Simulation summary

1. monoclinic Li2ZrO3 in C2/c: mBJ calculated band gap 4.9 eV; vs expt.: smallest direct gap 5.5 eV (powder, UV-vis diffuse reflectance)
2. Ti2WAl in Fm-3m, neutral W-on-Al antisite, 32-atom cell: DFT-PBEsol (remark: doubtful: the average over energy may be far from the value at the Fermi level itself, and can even change the other way) electronic DOS in a window of about ±0.4 eV centered on the Fermi energy 0.810 states/eV per atom
3. Li2CrO2F in P-3m1, Co substituting for Li, 1 in 8: r2SCAN+rVV10 (remark: not the ground state) total spin magnetic moment of the cell 14 μ_B, largest on-site spin moment 2.560 μ_B
4. IrSr2, (110) thin film, thickness ~8 Å, Co replacing the outermost Ir atoms: PBEsol+SOC net spin moment 0.3 μ_B/atom
5. Cu2Rh in P-3m1, (0001) slab, 12.5 Å thick film: BLYP (remark: doubtful: it includes the strain energy of another functional's geometry) E_surf 1.0 J/m^2
6. ZnY5 in P4/mmm: optPBE-vdW (remark: doubtful: it includes the strain energy of another functional's geometry) ΔE_f -0.1 eV per atom
7. ordered HgSe0.6Te0.4 in Imm2: DFT-PBEsol V/N 31 A^3/atom
8. Ir2WTi3 in P4/mmm, (1 1 0) slab, 8.8 Å thick film: rev-vdW-DF2 (remark: doubtful: it includes the strain energy of another functional's geometry) E_surf 2.6 J/m^2
9. ReO3 in P6/mmm, (10-10) slab, 12.3 Å thick film: vdW-DF-cx (remark: doubtful: it includes the strain energy of another functional's geometry) E_surf 1.2 J/m^2
10. As2Se3 in C2/m, iridium substituting for arsenic (Ir_As) (3-fold site), 1 out of 12: PBEsol+SOC calculated largest spacing between adjacent energy levels near the Fermi level 0.326 eV, calculated HOMO-LUMO gap 0.326 eV; vs expt.: undoped As2Se3 (amorphous): optical gap 1.7 eV (optical absorption edge)
11. BiTb2O2 in I4/mmm: SevenNet-0 (machine-learned potential) V/N 21 A^3/atom
12. Pd13Te3 in Fd-3m, Se substituting for Te (site 1 of 2), 1 in 6: DFT-PBEsol substitutional energy 0.4 eV
13. InCu2Au3 in Cmmm, (0 1 0) slab, 19.4 Å thick film: r2SCAN+SOC (remark: doubtful: it includes the strain energy of another functional's geometry) E_surf 0.8 J/m^2
14. Al2SrSe4 in Cccm, indium substituting for aluminum (In_Al), 1 out of 16: DFT-r2SCAN length of lattice vector a 6.261 angstrom, unit-cell parameter b 11.03 angstrom, length of lattice vector c 11.07 angstrom, average bond length at the dopant site (4 nearest neighbors) 2.582 angstrom, relative change in volume per atom 0.666 %
15. ordered PtS0.75Se1.25 in Pm, ultrathin sheet, layer count 1: HSE12s calculated direct band gap 2.063 eV
16. Ti2C, (100) thin film, thickness ~10 Å, Cr replacing the outermost Ti atoms: DFT-PBEsol WF 3.9 eV